hybrid DFT (HSE06) gives Ca3LaHfTa3O14 (R-3m) a calculated band gap of 4.29 eV. hybrid DFT (HSE06) gives AcBiThO6 (Imm2) a calculated band gap of 0.86 eV. As measured, MgNb2O6 (Pbcn) has an optical gap of 4.2 eV (single crystal, 15 K, optical absorption edge). DFT (r2SCAN) predicts that MgNb2O6 (Pbcn) (no spin) has a calculated band gap of 2.87 eV. hybrid DFT (HSE06) gives Ge (I41/a) a calculated band gap of 0.00 eV. hybrid DFT (HSE06) predicts that Ba3Sc4O9 (P63/m) has a calculated band gap of 4.96 eV. hybrid DFT (HSE06) predicts that Pb2ScOsO6 (C2/m) has a calculated band gap of 1.50 eV. Measurements on YPO4 (I41/amd) find an optical gap of 8.55 eV (powder, 7 K, exciton peak in VUV luminescence excitation spectrum). hybrid DFT (HSE06) predicts that xenotime yttrium phosphate (I41/amd) has a calculated band gap of 7.87 eV. DFT (r2SCAN) predicts that CaFe2Si2 (I4/mmm) has a calculated band gap of 0.00 eV. hybrid DFT (HSE06) predicts that MgZr(BO3)2 (C2/c) has a calculated band gap of 5.63 eV. hybrid DFT (HSE06) gives AcAlO3 (Pm-3m) a calculated band gap of 5.59 eV. SCAN predicts that LiNbN2 (R-3m) has a calculated band gap of 1.18 eV. hybrid DFT (HSE06) predicts that Ge2ON2 (Pnma) has a calculated band gap of 2.38 eV.